- γ-P₃N₅, [100] axis strained uniaxially by -2%: DFT (r2SCAN) lattice parameter a 2.559 Å, unit-cell parameter b 12.91 Å, cell length c 4.432 Å, ρ 3.697 g/cm³, mean nearest-neighbour (NN) spacing 1.658 Å, min. N–1NN distance 1.560 Å; vs measured: P3N5 (Imm2): a = 2.613 Å (powder XRD, on the paper's own axes); unstrained P3N5 (γ, Imm2): density = 3.65 g/cm³
- NaScMnCl₆ (P312): revPBE0 computed E_g 5.5 eV
- ReMn₂Ga (Fm3̄m): hybrid DFT (HSE06) (remark: doubtful: the cells may be in different spin or electronic states, so their differences needn't come from the stated change; without LO-TO splitting) highest phonon wavenumber at q = 0 (without LO–TO splitting) 335 cm-1
- hafnon (HfSiO₄): DFT (r2SCAN) orientation-averaged phonon thermal conductivity at room temperature 20.18 W m-1 K-1, lattice thermal conductivity perpendicular to the c axis at room temperature 19.55 W m-1 K-1, κ_ph ∥ c at room temperature 21.43 W m-1 K-1, average lattice thermal conductivity of the isotopically pure crystal at room temperature 20.32 W m-1 K-1; vs measured: thermal conductivity = 11 W/(m K) (polycrystal, 295 K), thermal conductivity = 13.3 W/(m K) (polycrystal, 97.6% dense, 303 K, laser flash and hot disk)
- Na₂PtSe₂ (Cmc2₁), [010] axis strained uniaxially by -1.2%: DFT (r2SCAN) (remark: without LO-TO splitting) highest phonon wavenumber at q = 0 (without LO–TO splitting) 227 cm-1
- KNaCdSe2 (I-4m2): DFT (PBEsol) lowest ω_opt(Γ) (< 0 if imaginary) 45.94 cm-1
- LaScPt2Zn (I-4m2): HISS computed E_g 0.0 eV
- LiAuS (Cmme): rev-vdW-DF2 computed E_g 1.3 eV
- La₂GaAl₂Ge (P6̄m2): DFT (PBEsol) cell volume per atom 23 Å³/atom
- Na₂Mg₂SbAs (P4/nmm), superlattice with 2/2 periodicity: DFT (PBEsol) formation energy -0.6 eV per atom
- Ra₃BaO₄ (Cmmm), at the lattice parameters of Ra₃SrO₄: hybrid DFT (HSE06) computed E_g 3.0 eV
- GeSi7 (Pmm2): DFT (LDA) computed E_g 0.4 eV